First-principles data

At the PBEsol level, ZrSe2 (P21/c) shows a theoretical density of 6.078 g/cm³, an average nearest-neighbor distance ⟨d_NN⟩ of 2.648 angstrom, a lattice parameter a of 6.291 angstrom, a length of lattice vector b of 6.666 angstrom, a lattice constant c of 6.562 angstrom and a β (conventional cell) of 98.30 deg. Experimentally, ZrSe2 (P-3m1) has a density of 5.47 g/cm³.

According to PBEsol, AlGa4N2Sb3 (R3m, #160) has a theoretical density of 5.467 g/cm³, an average nearest-neighbor distance ⟨d_NN⟩ of 2.246 angstrom, a lattice parameter a of 3.840 angstrom, a lattice constant c of 49.89 angstrom and a mean distance d_avg of the 4 nearest atoms from the N site of 2.173 angstrom.

According to PBE, AgAl5Se8 (F-43m, #216) (biaxial ε_∥ = -3%, (001) plane) has a theoretical density of 4.300 g/cm³, an average nearest-neighbor distance ⟨d_NN⟩ of 2.476 angstrom, a smallest first-neighbour distance of selenium of 2.449 angstrom, a longest Se bond length in the first coordination shell of 3.458 angstrom and a (001) out-of-plane strain of 14.13 %.

At the r2SCAN level, Al2O5Si (C2/c, #15) shows a theoretical density of 3.994 g/cm³, an average nearest-neighbor distance ⟨d_NN⟩ of 1.779 angstrom, a lattice parameter a of 9.396 angstrom, a length of lattice vector b of 4.670 angstrom, a lattice constant c of 6.623 angstrom and a β (conventional cell) of 112.0 deg. In experiments on Al2O5Si (andalusite, Pnnm), the density is 3.145 g/cm³ (natural chiastolite, crystal density).

According to PBEsol, ZrNb3 (P2/m) has a theoretical density of 8.323 g/cm³, an average nearest-neighbor distance ⟨d_NN⟩ of 2.827 angstrom, a lattice parameter a of 2.930 angstrom, a length of lattice vector b of 4.651 angstrom, a lattice constant c of 5.519 angstrom and a β (conventional cell) of 101.0 deg.

At the LDA level, Au (Fm-3m) shows a theoretical density of 19.80 g/cm³, an average nearest-neighbor distance ⟨d_NN⟩ of 2.859 angstrom, a lattice parameter a of 4.043 angstrom and a mean distance d_avg of the 12 nearest atoms from the Au site of 2.859 angstrom. As measured, Au (Fm-3m) has a density of 19.32 g/cm³ (cast) and a = 4.078 Å (fcc, 298 K).

According to PBE, ordered Si0.25Ge0.75 (Cmcm, #63) has a theoretical density of 4.447 g/cm³, an average nearest-neighbor distance ⟨d_NN⟩ of 2.432 angstrom, a lattice parameter a of 8.041 angstrom, a length of lattice vector b of 11.35 angstrom, a lattice constant c of 4.025 angstrom and a mean distance d_avg of the 4 nearest atoms from the Si site of 2.435 angstrom.

According to PBE, ordered HgSnSTe0.5Se0.5 (Pmm2, #25) has a theoretical density of 7.174 g/cm³, an average nearest-neighbor distance ⟨d_NN⟩ of 2.803 angstrom, a lattice parameter a of 4.094 angstrom, a length of lattice vector b of 6.119 angstrom, a lattice constant c of 16.80 angstrom and a mean distance d_avg of the 6 nearest atoms from the Hg site of 2.979 angstrom.

At the PBE level, Rb5AuSb2 (R-3m) shows a theoretical density of 4.236 g/cm³, an average nearest-neighbor distance ⟨d_NN⟩ of 3.363 angstrom, a lattice parameter a of 6.275 angstrom, a lattice constant c of 29.93 angstrom and an avg. 1NN shell distance (Rb site) of 4.024 angstrom.

At the r2SCAN level, ordered In0.75Al0.25As (Cc, #9) shows a theoretical density of 5.170 g/cm³, an average nearest-neighbor distance ⟨d_NN⟩ of 2.546 angstrom, a lattice parameter a of 14.69 angstrom, a length of lattice vector b of 8.482 angstrom, a lattice constant c of 7.338 angstrom and a β (conventional cell) of 109.4 deg.

According to PBEsol, Ru4SnSi3 (R3) has a theoretical density of 9.022 g/cm³, an average nearest-neighbor distance ⟨d_NN⟩ of 2.435 angstrom, a lattice parameter a of 6.717 angstrom, a lattice constant c of 8.582 angstrom and a mean distance d_avg of the 13 nearest atoms from the Sn site of 2.802 angstrom.

According to PBEsol, NbOS (Cmmm, #65) has a theoretical density of 5.150 g/cm³, an average nearest-neighbor distance ⟨d_NN⟩ of 2.170 angstrom, a lattice parameter a of 6.706 angstrom, a length of lattice vector b of 8.549 angstrom, a lattice constant c of 3.171 angstrom and a mean distance d_avg of the 3 nearest atoms from the S site of 2.429 angstrom.